First-principles data

Crystal, Symmetry, Case, Theory, Remark, Result, experiment
ordered In0.5Ga0.5Te, -, "two-dimensional structure, 2L, θ = 0°, Te-over-hollow registry", PBEsol+D4, doubtful, electron affinity 3.91 eV, -
lead selenide, -, "two-dimensional structure, 2L, θ = 180°, Pb-over-hollow registry", rev-vdW-DF2, doubtful, electron affinity 5.92 eV, -
K2SnGeSb2, P3m1, 2:2 superlattice, TPSS, -, volume per atom 34.6 Å3/atom, -
ordered RhSi0.5Ge0.5, P21/c, 2:2 superlattice, DFT (PBEsol), -, formation energy -0.74 eV per atom, -
stishovite (SiO2), P42/mnm, -, PET-OMAD-S (machine-learned potential), -, volume per atom 7.9 Å3/atom, volume 7.77 Å³/atom (diffraction)
ordered InTe0.5Se0.5, -, two-dimensional structure, DFT (PBE), doubtful, VBM depth below vacuum 5.27 eV, -
Pb4GeCSn2, P-4m2, 2:2 superlattice, DFT (PBEsol), -, density 7.711 g/cm³; average nearest-neighbor distance ⟨dNN⟩ 2.651 Å, -
magnesium chloride, -, two-dimensional structure, HSEsol, -, calculated min. direct gap 7.376 eV, -
Ga3AlSb2As2, Pmm2, 2:2 superlattice, DFT (r2SCAN), -, electron effective mass 0.05 mₑ, -
lead iodide, -, "two-dimensional structure, bilayer, 0° twist, I over deeper-lying I", r2SCAN+D3(BJ), -, calculated bandgap 2.87 eV, -
InGaS2, -, "sheet, two layers, turned 180°, S over In", PBE+D3(BJ), -, calculated bandgap 1.43 eV, -
gallium telluride, -, "two-dimensional structure, 2L, θ = 0°, Te-over-hollow registry", DFT (LDA), doubtful, electron affinity 4.30 eV, -
tantalum molybdenum tungsten nitride Ta2MoWN4, P-6m2, 1:1 superlattice, PET-OMat-S (machine-learned potential), -, formation energy -0.73 eV per atom, -
alpha-aluminum, -, -, DFT (PBE), -, density of states N(E) averaged over approximately EF ± 0.4 eV 0.389 states/eV per atom; orientationally averaged unscreened plasma frequency 12.45 eV; orientationally averaged ρλ figure of merit 5.017 10⁻¹⁶ Ω m², "plasma energy 15 eV, product of resistivity and mean free path 7.6 10⁻¹⁶ Ω m² (single crystal, by Fuchs' model, residual resistivity against thickness)"
Ti2TaNbCu4 intermetallic, P4/mmm, -, DFT (r2SCAN), -, density 8.867 g/cm³; average nearest-neighbor distance ⟨dNN⟩ 2.658 Å; a-axis lattice constant 4.350 Å; lattice constant c 6.173 Å; Cu–neighbour distance averaged over the 8 closest atoms 2.667 Å, -
AlInGaP2As, Pmm2, 2:2 superlattice, DFT (PBE), -, electron effective mass 0.08 mₑ, -
titanium tungsten oxide TiWO4, Cmmm, 1:1 superlattice, SevenNet-0 (machine-learned potential), doubtful: it relaxed to a cell whose proportions differ from the given one's by over 8%, volume per atom 11.6 Å3/atom, -
Co2AuZn, C2/m, -, WC, -, density of states N(E) averaged over approximately EF ± 0.4 eV 1.034 states/eV per atom; spin polarization near EF -62.98 %; maximum site-projected spin moment 1.509 Bohr magnetons, -
Ge2Sb2S5, -, "two-dimensional structure, two monolayers stacked with a 180° twist, sulfur above sulfur", r2SCAN+rVV10, -, a-axis lattice constant 3.842 Å; average nearest-neighbor distance ⟨dNN⟩ 2.668 Å; thickness between the outermost atoms 29.11 Å; interlayer separation d (center to center) 16.39 Å, -
anti-K2NiF4-type Ca4As2O, -, -, MACE-MPA-0 (machine-learned potential), -, volume per atom 23.3 Å3/atom, -
zinc thioaluminate, -, "two-dimensional structure, bilayer, 0° twist, S over deeper-lying S", DFT (LDA), -, density of states N(E) averaged over approximately EF ± 0.2 eV 0.115 states/eV per atom, -
ordered Cs0.5Rb0.5O, Pmmm, 2:2 superlattice, DFT (PBE), -, hole effective mass mh* harmonically averaged over directions 2.483 mₑ, -
Sn2Ge2TeSSe2, Pm, 1:1 superlattice, DFT (LDA), -, electron effective mass 0.22 mₑ, -
iron cobalt boride FeCoB2, Pmn21, -, DFT (PBE), -, magnetic moment per atom 0.28 μ_B/atom, -
molybdenum ditelluride, -, two-dimensional structure, HSE06@PBE, -, calculated bandgap 1.64 eV, -
yttrium scandium nitride YScN2, R-3m, -, DFT (LDA), -, volume per atom 12.4 Å3/atom, -
tin disulfide, -, two-dimensional structure, r2SCAN+rVV10, -, calculated bandgap 1.87 eV, -
rock salt strontium selenide, -, -, DFT (PBE), -, a-axis lattice constant 6.301 Å; density 4.423 g/cm³; average nearest-neighbor distance ⟨dNN⟩ 3.151 Å; Se–neighbour distance averaged over the 6 closest atoms 3.151 Å, "a = 6.232 Å (NaCl type), density 4.54 g/cm³"
AlGaB2P4, P3m1, 2:2 superlattice, PET-OMAD-S (machine-learned potential), -, volume per atom 15.6 Å3/atom, -
KTlPb2I6, Amm2, 1 + 1 superlattice, DFT (r2SCAN), -, K–neighbour distance averaged over the 8 closest atoms 3.730 Å, -
InGaSeTe, -, "sheet, two layers, parallel, Se over Te", PBE+D3(BJ), -, bilayer E_bind per unit area 0.189 J/m², -
strontium zirconium titanium oxide Sr2ZrTiO6, P4/mmm, 1:1 superlattice, DFT (PBE), -, hole effective mass mh* harmonically averaged over directions 1.348 mₑ, -